Computed values

| Formula | Symmetry | observed | Method | Remark | Result |
|---|---|---|---|---|---|
| Sr2CaBN3 | P4/mmm, no. 123 | - | r²SCAN | - | upper limit of the phonon spectrum 1754 cm^-1; maximum longitudinal phonon frequency at the Gamma point 1753 cm^-1; centroid of the phonon DOS 359 cm^-1; Debye characteristic temperature from the first moment of the phonon spectrum 689 K; max. phononic bandgap width 632 cm^-1; energy of zero-point lattice vibrations 66.8 meV/atom |
| NaTlAc2Te4 | P2/m | - | r²SCAN+rVV10 | - | upper limit of the phonon spectrum 148 cm^-1; maximum longitudinal phonon frequency at the Gamma point 148 cm^-1; centroid of the phonon DOS 80 cm^-1; Debye characteristic temperature from the first moment of the phonon spectrum 154 K; max. phononic bandgap width 0 cm^-1; energy of zero-point lattice vibrations 14.9 meV/atom |
| NaBS2O8 | P2/c, no. 13 | - | r²SCAN | - | upper limit of the phonon spectrum 1422 cm^-1; maximum longitudinal phonon frequency at the Gamma point 1422 cm^-1; centroid of the phonon DOS 563 cm^-1; Debye characteristic temperature from the first moment of the phonon spectrum 1080 K; max. phononic bandgap width 125 cm^-1; energy of zero-point lattice vibrations 104.7 meV/atom |
| SrMn(SO4)2 | R-3, no. 148 | - | r²SCAN+U | - | upper limit of the phonon spectrum 1197 cm^-1; maximum longitudinal phonon frequency at the Gamma point 1193 cm^-1; centroid of the phonon DOS 476 cm^-1; Debye characteristic temperature from the first moment of the phonon spectrum 913 K; max. phononic bandgap width 343 cm^-1; energy of zero-point lattice vibrations 88.5 meV/atom |
| Ba4PdO6 | R-3c | - | r²SCAN | - | upper limit of the phonon spectrum 509 cm^-1; maximum longitudinal phonon frequency at the Gamma point 509 cm^-1; centroid of the phonon DOS 244 cm^-1; Debye characteristic temperature from the first moment of the phonon spectrum 468 K; max. phononic bandgap width 8 cm^-1; energy of zero-point lattice vibrations 45.4 meV/atom |
| GePN3 | P21, no. 4 | - | r²SCAN | - | upper limit of the phonon spectrum 1341 cm^-1; maximum longitudinal phonon frequency at the Gamma point 1341 cm^-1; centroid of the phonon DOS 561 cm^-1; Debye characteristic temperature from the first moment of the phonon spectrum 1075 K; max. phononic bandgap width 165 cm^-1; energy of zero-point lattice vibrations 104.3 meV/atom |
| BaSn3S4 | Cmcm, no. 63 | - | r²SCAN+rVV10 | has imaginary modes; may be too low, without LO-TO splitting | upper limit of the phonon spectrum 293 cm^-1 |
| Ca2BiCrO6 | Cmc21, no. 36 | - | r²SCAN+U | - | upper limit of the phonon spectrum 875 cm^-1; maximum longitudinal phonon frequency at the Gamma point 875 cm^-1; centroid of the phonon DOS 331 cm^-1; Debye characteristic temperature from the first moment of the phonon spectrum 635 K; max. phononic bandgap width 150 cm^-1; energy of zero-point lattice vibrations 61.6 meV/atom |
| Bi2SiO5 | Cmc21, no. 36 | - | r²SCAN | - | upper limit of the phonon spectrum 1075 cm^-1; maximum longitudinal phonon frequency at the Gamma point 1075 cm^-1; centroid of the phonon DOS 367 cm^-1; Debye characteristic temperature from the first moment of the phonon spectrum 704 K; max. phononic bandgap width 182 cm^-1; energy of zero-point lattice vibrations 68.2 meV/atom |
| Ti2AlC | R3m, no. 160 | Ti2AlC (P63/mmc): Debye temperature 732 K (polycrystal, from elastic constants, ultrasonic speeds of sound) | r²SCAN | - | upper limit of the phonon spectrum 687 cm^-1; centroid of the phonon DOS 351 cm^-1; Debye characteristic temperature from the first moment of the phonon spectrum 673 K; max. phononic bandgap width 175 cm^-1; energy of zero-point lattice vibrations 65.2 meV/atom; specific heat at constant volume at 298 K 0.576 J g⁻¹ K⁻¹ |
| Zn2PtO4 | P4322 | - | r²SCAN | - | upper limit of the phonon spectrum 659 cm^-1; maximum longitudinal phonon frequency at the Gamma point 656 cm^-1; centroid of the phonon DOS 354 cm^-1; Debye characteristic temperature from the first moment of the phonon spectrum 680 K; max. phononic bandgap width 19 cm^-1; energy of zero-point lattice vibrations 65.9 meV/atom |
| NiSeO2 | Pm, no. 6 | - | r²SCAN+U | has imaginary modes; may be too low, without LO-TO splitting | upper limit of the phonon spectrum 818 cm^-1 |
| LiVPO4 | Cmcm | - | r²SCAN+U | - | upper limit of the phonon spectrum 1164 cm^-1; maximum longitudinal phonon frequency at the Gamma point 1163 cm^-1; centroid of the phonon DOS 480 cm^-1; Debye characteristic temperature from the first moment of the phonon spectrum 922 K; max. phononic bandgap width 264 cm^-1; energy of zero-point lattice vibrations 89.3 meV/atom |
| In5As3S3 | Pmm2, no. 25 | - | r²SCAN+rVV10 | - | upper limit of the phonon spectrum 378 cm^-1; maximum longitudinal phonon frequency at the Gamma point 378 cm^-1; centroid of the phonon DOS 165 cm^-1; Debye characteristic temperature from the first moment of the phonon spectrum 317 K; max. phononic bandgap width 24 cm^-1; energy of zero-point lattice vibrations 30.7 meV/atom |
| olivine-type Ca2SiS4 | - | - | r²SCAN | - | upper limit of the phonon spectrum 575 cm^-1; maximum longitudinal phonon frequency at the Gamma point 575 cm^-1; centroid of the phonon DOS 243 cm^-1; Debye characteristic temperature from the first moment of the phonon spectrum 465 K; max. phononic bandgap width 87 cm^-1; energy of zero-point lattice vibrations 45.1 meV/atom |
| TlLu(CO3)2 | C2/c, no. 15 | - | r²SCAN | - | upper limit of the phonon spectrum 1581 cm^-1; maximum longitudinal phonon frequency at the Gamma point 1581 cm^-1; centroid of the phonon DOS 513 cm^-1; Debye characteristic temperature from the first moment of the phonon spectrum 983 K; max. phononic bandgap width 297 cm^-1; energy of zero-point lattice vibrations 95.3 meV/atom |
| monoclinic HfO2 | - | Debye temperature 484 K (polycrystal, from elastic constants, from sonic-resonance elastic moduli) | r²SCAN | - | upper limit of the phonon spectrum 803 cm^-1; maximum longitudinal phonon frequency at the Gamma point 803 cm^-1; centroid of the phonon DOS 369 cm^-1; Debye characteristic temperature from the first moment of the phonon spectrum 707 K; max. phononic bandgap width 0 cm^-1; energy of zero-point lattice vibrations 68.5 meV/atom |
| BaSrFe4O8 | P-31m, no. 162 | - | r²SCAN+U | - | upper limit of the phonon spectrum 841 cm^-1; maximum longitudinal phonon frequency at the Gamma point 832 cm^-1; centroid of the phonon DOS 323 cm^-1; Debye characteristic temperature from the first moment of the phonon spectrum 620 K; max. phononic bandgap width 134 cm^-1; energy of zero-point lattice vibrations 60.1 meV/atom |
| Rb2(NH3)2C2 | C2/m | - | r²SCAN | - | upper limit of the phonon spectrum 3320 cm^-1; centroid of the phonon DOS 1011 cm^-1; Debye characteristic temperature from the first moment of the phonon spectrum 1940 K; max. phononic bandgap width 1279 cm^-1; energy of zero-point lattice vibrations 188.1 meV/atom; specific heat at constant volume at 298 K 0.715 J g⁻¹ K⁻¹ |
| rock-salt LuN | - | - | r²SCAN | may be too low, without LO-TO splitting | upper limit of the phonon spectrum 623 cm^-1 |
| BaZn(CO3)F2 | P63/m, no. 176 | - | r²SCAN | - | upper limit of the phonon spectrum 1542 cm^-1; maximum longitudinal phonon frequency at the Gamma point 1542 cm^-1; centroid of the phonon DOS 420 cm^-1; Debye characteristic temperature from the first moment of the phonon spectrum 805 K; max. phononic bandgap width 356 cm^-1; energy of zero-point lattice vibrations 78.1 meV/atom |
| CrBe2 Laves phase | - | - | r²SCAN | - | upper limit of the phonon spectrum 797 cm^-1; centroid of the phonon DOS 444 cm^-1; Debye characteristic temperature from the first moment of the phonon spectrum 852 K; max. phononic bandgap width 73 cm^-1; energy of zero-point lattice vibrations 82.6 meV/atom; specific heat at constant volume at 298 K 0.731 J g⁻¹ K⁻¹ |
| Sr3Ag2Fe2O5Se2 | I4/mmm, no. 139 | - | r²SCAN | - | upper limit of the phonon spectrum 775 cm^-1; maximum longitudinal phonon frequency at the Gamma point 775 cm^-1; centroid of the phonon DOS 220 cm^-1; Debye characteristic temperature from the first moment of the phonon spectrum 422 K; max. phononic bandgap width 135 cm^-1; energy of zero-point lattice vibrations 41.0 meV/atom |
| La2Pd2O7 | Fd-3m, no. 227 | - | r²SCAN | - | upper limit of the phonon spectrum 592 cm^-1; maximum longitudinal phonon frequency at the Gamma point 587 cm^-1; centroid of the phonon DOS 334 cm^-1; Debye characteristic temperature from the first moment of the phonon spectrum 640 K; max. phononic bandgap width 66 cm^-1; energy of zero-point lattice vibrations 62.0 meV/atom |
| Tl2PaI2Cl4 | C2/m | - | r²SCAN+rVV10 | - | upper limit of the phonon spectrum 305 cm^-1; maximum longitudinal phonon frequency at the Gamma point 305 cm^-1; centroid of the phonon DOS 98 cm^-1; Debye characteristic temperature from the first moment of the phonon spectrum 187 K; max. phononic bandgap width 75 cm^-1; energy of zero-point lattice vibrations 18.2 meV/atom |
| Sr2Cu2O5 | Pbam, no. 55 | - | r²SCAN | may be too low, without LO-TO splitting | upper limit of the phonon spectrum 599 cm^-1 |
| Sc2Fe3Si | P63/mmc, no. 194 | - | r²SCAN | may be too low, without LO-TO splitting | upper limit of the phonon spectrum 362 cm^-1 |
| hexagonal Tb(OH)3 | - | - | r²SCAN | - | upper limit of the phonon spectrum 3804 cm^-1; maximum longitudinal phonon frequency at the Gamma point 3804 cm^-1; centroid of the phonon DOS 879 cm^-1; Debye characteristic temperature from the first moment of the phonon spectrum 1687 K; max. phononic bandgap width 2957 cm^-1; energy of zero-point lattice vibrations 163.5 meV/atom |
| Cu2ZnF8 | P21/c, no. 14 | - | r²SCAN | - | upper limit of the phonon spectrum 698 cm^-1; centroid of the phonon DOS 297 cm^-1; Debye characteristic temperature from the first moment of the phonon spectrum 571 K; max. phononic bandgap width 128 cm^-1; energy of zero-point lattice vibrations 55.3 meV/atom; specific heat at constant volume at 298 K 0.651 J g⁻¹ K⁻¹ |
| Na6MnSe4 | P63mc, no. 186 | - | r²SCAN+rVV10 | - | upper limit of the phonon spectrum 255 cm^-1; maximum longitudinal phonon frequency at the Gamma point 255 cm^-1; centroid of the phonon DOS 139 cm^-1; Debye characteristic temperature from the first moment of the phonon spectrum 268 K; max. phononic bandgap width 0 cm^-1; energy of zero-point lattice vibrations 25.9 meV/atom |
| Sr2Pt3O8 | R-3m, no. 166 | - | r²SCAN | - | upper limit of the phonon spectrum 659 cm^-1; maximum longitudinal phonon frequency at the Gamma point 658 cm^-1; centroid of the phonon DOS 364 cm^-1; Debye characteristic temperature from the first moment of the phonon spectrum 699 K; max. phononic bandgap width 15 cm^-1; energy of zero-point lattice vibrations 67.7 meV/atom |
| Ca4LuO(BO3)3 | Cm, no. 8 | - | r²SCAN | - | upper limit of the phonon spectrum 1375 cm^-1; maximum longitudinal phonon frequency at the Gamma point 1370 cm^-1; centroid of the phonon DOS 466 cm^-1; Debye characteristic temperature from the first moment of the phonon spectrum 895 K; max. phononic bandgap width 278 cm^-1; energy of zero-point lattice vibrations 86.7 meV/atom |